First-principles data

ScTaO4 (I41/a) was studied in DFT (r2SCAN), where its static k value equals 46.3.
Within mTASK, CaPtN (P42/mmc) (+4.5% biaxial strain in the (110) plane, other dimensions held) is found to have a calculated electronic band gap of 0.00 eV.
Within TPSSh, hexagonal Na₃P is found to have a calculated min. direct gap of 1.019 eV.
Within rSCAN, K2CdF6 (Fm-3m) (remark: doubtful: a missing or small moment may come from starting with too little spin, or none) is found to have a density of electronic states g(E) within roughly 0.2 eV on either side of the Fermi level of 0.870 states/eV per atom.
Ge₄S₅Se₃ (#6) was studied in rVV10, where its heat of formation equals -0.20 eV per atom.
Within LAK, K₂SCl₄ (#139) (remark: doubtful) is found to have a directionally averaged hole effective mass (harmonic mean) of 5.571 mₑ.
TiMo₄AlC₂ (#187) (on the lattice of TiNb4AlC2) was studied in TM, where its calculated electronic band gap equals 0.00 eV.
Within DFT (PBEsol), NiAs-type TiS is found to have a V/N of 14.3 A^3/atom. Measurements on it find a volume of 15.18 Å³/atom (diffraction).
Within DFT (r2SCAN), CaF₂ (#225) (+1% biaxial strain in the (110) plane) is found to have a V/N of 13.6 A^3/atom. In the lab, unstrained CaF2 (Fm-3m) shows a volume of 13.59 Å³/atom (diffraction).
Within GLLB-SC, Ga₄AlAs₃N₂ (#5) is found to have a calculated min. direct gap of 1.131 eV.
MgC₂ (#136) (+0.8% biaxial strain in the (110) plane) was studied in DFT (r2SCAN), where its energy relative to the unstrained structure equals 0.982 meV per atom and its mean in-plane normal stress in the tension-positive convention equals 1.526 GPa.
Within DFT (PBEsol), GaAlTe₂ (#62) is found to have a lowest optical phonon frequency at Γ (imaginary shown as negative) of 17.43 cm^-1.
Within r²SCAN+D3(BJ), Tl2O2ClI (Pmm2) (+1.2% biaxial strain in the (001) plane) is found to have an a-axis length of 3.885 Å, a b lattice parameter of 4.213 Å, a unit-cell edge length c of 8.747 Å, a density of 6.997 g/cm3, a mean distance to the closest neighbouring atom of 2.415 Å and a shortest bond length from O to its first coordination sphere of 2.220 Å.
LaW₂Al₄ (#139) was studied in MACE-MPA-0 (machine-learned potential), where its C44 equals 57.61 GPa, its isotropic Poisson ratio (VRH) equals 0.284, its longitudinal wave speed cL in a polycrystal equals 5.525 km/s, its aggregate shear-wave velocity VS equals 3.033 km/s and its Debye temperature from elastic constants equals 383.3 K.
LiLuS₂ (#141) was studied in TPSS (remark: doubtful: it includes the strain energy of another functional's geometry), where its heat of formation equals -1.96 eV per atom.
Within r²SCAN+rVV10, LaNiAl₄Ge₂ (#166) is found to have a V/N of 19.3 A^3/atom.
Within PBEsol+D3(BJ), BaCu₃O₄ (#65) (+3% biaxial strain in the (010) plane) is found to have a calculated electronic band gap of 0.00 eV.
Bi₂Ga₂AlSb₅ (#160) (on the lattice of In2Ga2AlSb5) was studied in HISS+SOC, where its calculated electronic band gap equals 0.00 eV.
GaAl4P5 (I-4) (+1% biaxial strain in the (110) plane, other dimensions held) was studied in DFT (r2SCAN), where its calculated electronic band gap equals 1.90 eV.
Within hybrid DFT (HSE06), TiMnRu2 (P4/mmm) is found to have a heat of formation of -0.54 eV per atom.
Within DFT (r2SCAN), WZ AlAs is found to have a lowest optical phonon frequency at Γ (imaginary shown as negative) of 76.62 cm^-1, a κl,avg (300 K) of 91.46 W m-1 K-1, a lattice thermal conductivity κ⊥ (normal to c) at 300 K of 91.58 W m-1 K-1, a lattice thermal conductivity parallel to c (300 K) of 91.22 W m-1 K-1 and a lattice thermal conductivity (κxx + κyy + κzz)/3 at 300 K with one isotope per element of 91.46 W m-1 K-1. When AlAs (F-43m) is measured, the thermal conductivity is 84 W/(m K) (bulk, approximate value) and the thermal conductivity is 0.8 W/(cm K) (300 K). When AlAs (zincblende, F-43m) is measured, the thermal conductivity is 0.91 W/(cm K), or 91 W/(m K) (300 K).
SrCa₂As₂ (#164) (+2.4% biaxial strain in the (0001) plane, other dimensions held) was studied in PET-OMat-S (machine-learned potential), where its energy relative to the unstrained structure equals 10.30 meV per atom and its mean in-plane normal stress in the tension-positive convention equals 2.105 GPa.
Within HSE12s, MgPtCuGa (#216) (remark: without LO-TO splitting) is found to have an ω_max(Γ) of 289 cm^-1.
Within DFT (PBEsol), SrMgTi₂SnO₈ (#8) is found to have an aggregate shear-wave velocity VS of 2.561 km/s and a Debye temperature from elastic constants of 370.9 K.